Computed values

Task: estimate the an estimate of Ce³⁺'s light (r²SCAN+U ΔSCF and a learned potential's force constants) result for lithium strontium orthosilicate in I4̄2m, No. 121.
Answer: estimated Stokes shift of Ce³⁺ 0.17 eV and estimated width of each of Ce³⁺'s two emission bands at 300 K 173 meV

Q: What does r²SCAN+rVV10 give for the (010) surface of CoRuSbTe3 in P21 (no spin)?
A: The surface energy is 1.0 J/m².

Task: estimate the r2SCAN result for Gd13Bi3O24 in Pm.
Answer: density 8.76 g/cm³ and cohesive energy 6.40 eV/atom

Q: What does r²SCAN+rVV10 give for Ba₇Bi₂O₁₂ in R32, No. 155?
A: The formation energy is -2.4 eV per atom.